## rhombohedral MnIr3O8 [R-3m, no. 166], -1% [11-20] uniaxial strain
rev-vdW-DF2+SOC results
magnetic moment per atom: 0.20 Bohr magnetons per atom

## tetragonal NiCo5Al4 [P4/mmm, no. 123], pressurized to 5 GPa
r²SCAN results
magnetic moment per atom: 0.27 Bohr magnetons per atom

## α-O
rVV10+SOC results
magnetic moment per atom: 1.00 Bohr magnetons per atom

## cubic Fe3Ge [Pm-3n, no. 223]
r²SCAN+SOC results
magnetic moment per atom: 1.99 Bohr magnetons per atom
expt.: Fe3Ge (P63/mmc): net moment 1.64 μB/atom (give or take 0.09, at 5 K, by vibrating-sample magnetometry, on a polycrystal)

## monoclinic Co2Fe5Ni5 [C2/m, no. 12]
optPBE-vdW results
magnetic moment per atom: 1.60 Bohr magnetons per atom

## CrSBr [C2/m]
TPSSh results
magnetic moment per atom: 1.00 Bohr magnetons per atom
expt.: CrSBr (orthorhombic layered van der Waals, Pmmn): saturation moment per atom 0.9167 μB (single crystal, in a saturating field, magnetization)

## rutile VO2 [P4_2/mnm, no. 136], +0.75% [110] uniaxial strain
HSE results
magnetic moment per atom: 0.33 Bohr magnetons per atom

## rhombohedral La2NiAlO6 [R-3, no. 148]
HSE12 results
magnetic moment per atom: 0.10 Bohr magnetons per atom